First-principles data

SrTiO₃ (#99) / GGA-PBEsol / density: 5.176 g/cm^3 / mean NN distance: 2.072 Å / unit-cell parameter a: 3.886 Å / lattice constant c: 3.899 Å / Sr-site bond length averaged over the 8 nearest neighbours: 2.728 Å [observed: SrTiO3 (tausonite, cubic perovskite, Pm-3m): density = 5.12 g/cm³]
Li₅ZrP₃ (#15) / GGA-PBE / density: 2.261 g/cm^3 / mean NN distance: 2.538 Å / unit-cell parameter a: 13.29 Å / lattice constant b: 6.029 Å / lattice constant c: 8.466 Å / conventional unit cell angle β: 108.7 degrees
Pb₂HfTiO₆ (#44) / GGA-PBE / density: 8.880 g/cm^3 / mean NN distance: 2.050 Å / unit-cell parameter a: 5.792 Å / lattice constant b: 8.105 Å / lattice constant c: 5.870 Å / Hf-site bond length averaged over the 6 nearest neighbours: 2.111 Å
BiSe (#186) / PBE+D3(BJ) / density: 7.992 g/cm^3 / mean NN distance: 2.881 Å / unit-cell parameter a: 3.768 Å / lattice constant c: 9.734 Å / smallest separation between any bismuth atom and another atom: 2.881 Å [observed: BiSe (nevskite, P-3m1): density = 8.31 g/cm³]
BaCaF2Cl2 (R3m) / GGA-PBEsol / density: 3.377 g/cm^3 / mean NN distance: 2.574 Å / unit-cell parameter a: 4.159 Å / lattice constant c: 28.19 Å / average distance from the Cl site to its first coordination shell: 3.155 Å
Mg₂Pt₃Zn (#166) / GGA-PBE / density: 11.43 g/cm^3 / mean NN distance: 2.651 Å / unit-cell parameter a: 5.460 Å / lattice constant c: 11.80 Å / Pt-site bond length averaged over the 6 nearest neighbours: 2.660 Å
Cu₃AgCl₄ (#215) / r²SCAN / density: 4.377 g/cm^3 / mean NN distance: 2.361 Å / unit-cell parameter a: 5.507 Å / Cl-site bond length averaged over the 4 nearest neighbours: 2.389 Å
fcc LaH₃, +1% [110] uniaxial strain / GGA-PBE / density: 5.441 g/cm^3 / mean NN distance: 2.411 Å / min. La–1NN distance: 2.412 Å / distance from lanthanum to the furthest atom in its first coordination sphere: 2.417 Å / average Poisson strain: -0.370 % [observed: unstrained LaH3 (Fm-3m): density = 5350 kg/m³]
TiNF (#216) / GGA-PBEsol / density: 4.638 g/cm^3 / mean NN distance: 2.111 Å / unit-cell parameter a: 4.875 Å / Ti-site bond length averaged over the 8 nearest neighbours: 2.111 Å
CdZnSc4O8 (F-43m) / GGA-PBEsol / density: 4.651 g/cm^3 / mean NN distance: 2.077 Å / unit-cell parameter a: 8.851 Å / Sc-site bond length averaged over the 6 nearest neighbours: 2.110 Å
YP₂ (#191) / GGA-PBEsol / density: 4.623 g/cm^3 / mean NN distance: 2.587 Å / unit-cell parameter a: 4.114 Å / lattice constant c: 3.697 Å / P-site bond length averaged over the 3 nearest neighbours: 2.375 Å
Ag₂CuNbO₄ (#187) / GGA-PBEsol / density: 6.927 g/cm^3 / mean NN distance: 2.039 Å / unit-cell parameter a: 3.416 Å / lattice constant c: 10.35 Å / Ag-site bond length averaged over the 3 nearest neighbours: 2.358 Å
Hf₂Ta₅N₇ (#12) / GGA-PBE / density: 14.59 g/cm^3 / mean NN distance: 2.198 Å / unit-cell parameter a: 10.49 Å / lattice constant b: 3.128 Å / lattice constant c: 9.482 Å / conventional unit cell angle β: 96.06 degrees
Sr₂ZrSnO₆ (#123) / LDA / density: 5.950 g/cm^3 / mean NN distance: 2.193 Å / unit-cell parameter a: 5.734 Å / lattice constant c: 4.084 Å / Zr-site bond length averaged over the 6 nearest neighbours: 2.041 Å
RbAgBi2O4 (C2) / GGA-PBE / density: 5.523 g/cm^3 / mean NN distance: 2.167 Å / unit-cell parameter a: 8.461 Å / lattice constant b: 10.46 Å / lattice constant c: 6.035 Å / conventional unit cell angle β: 130.5 degrees
Sc₂GaN₃ (#139) / LDA / density: 5.344 g/cm^3 / mean NN distance: 2.137 Å / unit-cell parameter a: 3.099 Å / lattice constant c: 13.05 Å / Ga-site bond length averaged over the 6 nearest neighbours: 2.174 Å
In₇GaWSe₇ (#156) / r2SCAN+rVV10 / density: 6.068 g/cm^3 / mean NN distance: 2.601 Å / unit-cell parameter a: 3.800 Å / lattice constant c: 35.23 Å / W-site bond length averaged over the 3 nearest neighbours: 2.549 Å
YAlSe₃ (#194) / GGA-PBEsol / density: 4.663 g/cm^3 / mean NN distance: 2.574 Å / unit-cell parameter a: 4.265 Å / lattice constant c: 15.95 Å / smallest separation between any aluminum atom and another atom: 2.462 Å
3C-SiC, -1% [001] uniaxial strain / r²SCAN / density: 3.240 g/cm^3 / mean NN distance: 1.883 Å / min. Si–1NN distance: 1.883 Å / distance from silicon to the furthest atom in its first coordination sphere: 1.883 Å / average Poisson strain: 0.250 % [observed: unstrained SiC (cubic, F-43m): density = 3.2 g/cm³ (298 K)]
SrCaTi₂O₆ (#38) / r²SCAN / density: 4.505 g/cm^3 / unit-cell parameter a: 7.735 Å / lattice constant b: 5.496 Å / lattice constant c: 5.540 Å
rutile TiO₂ / LDA / density: 4.374 g/cm^3 / mean NN distance: 1.932 Å / unit-cell parameter a: 4.555 Å / lattice constant c: 2.923 Å / Ti-site bond length averaged over the 6 nearest neighbours: 1.940 Å [observed: density = 4.2 g/cm³ (rutile), a = 4.593 Å (rutile)]
hcp Al (P63/mmc) / GGA-PBE / density: 2.695 g/cm^3 / mean NN distance: 2.839 Å / unit-cell parameter a: 2.839 Å / lattice constant c: 4.765 Å / smallest separation between any aluminum atom and another atom: 2.839 Å [observed: Al (phase not stated): density = 2.7 g/cm³ (293 K, cubic)]
SrAl₂NbO₆ (#155) / GGA-PBEsol / density: 5.404 g/cm^3 / mean NN distance: 1.949 Å / unit-cell parameter a: 5.234 Å / lattice constant c: 12.84 Å / Nb-site bond length averaged over the 3 nearest neighbours: 2.014 Å
GeSb₂Te₄ (#119) / GGA-PBEsol / density: 6.392 g/cm^3 / mean NN distance: 2.966 Å / unit-cell parameter a: 6.015 Å / lattice constant c: 11.87 Å / average distance from the Te site to its first coordination shell: 3.003 Å [observed: GeSb2Te4 (stable, layered, R-3m): density = 6.467 g/cm³ (calculated from lattice parameters)]
WVO₄ (#65) / GGA-PBE / density: 7.613 g/cm^3 / mean NN distance: 1.967 Å / unit-cell parameter a: 6.644 Å / lattice constant b: 6.854 Å / lattice constant c: 2.862 Å / V-site bond length averaged over the 6 nearest neighbours: 1.990 Å
TiMoVN3 (Imm2) / r²SCAN / density: 6.925 g/cm^3 / mean NN distance: 2.066 Å / unit-cell parameter a: 2.954 Å / lattice constant b: 4.214 Å / lattice constant c: 9.122 Å / Mo-site bond length averaged over the 6 nearest neighbours: 2.161 Å
ordered ZrSe₀.₅Te₁.₅ (#164) / PBE+D3(BJ) / density: 6.367 g/cm^3 / mean NN distance: 2.833 Å / unit-cell parameter a: 3.818 Å / lattice constant c: 26.61 Å / Zr-site bond length averaged over the 6 nearest neighbours: 2.853 Å
ordered SbTe₀.₅Se₀.₅ (#156) / rev-vdW-DF2 / density: 6.233 g/cm^3 / mean NN distance: 2.956 Å / unit-cell parameter a: 4.228 Å / lattice constant c: 23.24 Å / average distance from the Sb site to its first coordination shell: 3.031 Å
LaAg (Pm-3m) / GGA-PBEsol / density: 7.748 g/cm^3 / mean NN distance: 3.251 Å / unit-cell parameter a: 3.754 Å / La-site bond length averaged over the 8 nearest neighbours: 3.251 Å [observed: a = 3.79 Å (CsCl type)]
SnMgTiTe4 (R3m) / rVV10 / density: 5.455 g/cm^3 / mean NN distance: 2.877 Å / unit-cell parameter a: 4.176 Å / lattice constant c: 42.41 Å / Mg-site bond length averaged over the 3 nearest neighbours: 2.747 Å
La3Se4Br (C2/m) / GGA-PBEsol / density: 5.518 g/cm^3 / mean NN distance: 2.885 Å / unit-cell parameter a: 18.71 Å / lattice constant b: 4.217 Å / lattice constant c: 14.36 Å / conventional unit cell angle β: 120.3 degrees
Cd5Se4Te (I-4m2) / GGA-PBE / density: 5.380 g/cm^3 / mean NN distance: 2.709 Å / unit-cell parameter a: 4.452 Å / lattice constant c: 31.31 Å / Cd-site bond length averaged over the 4 nearest neighbours: 2.723 Å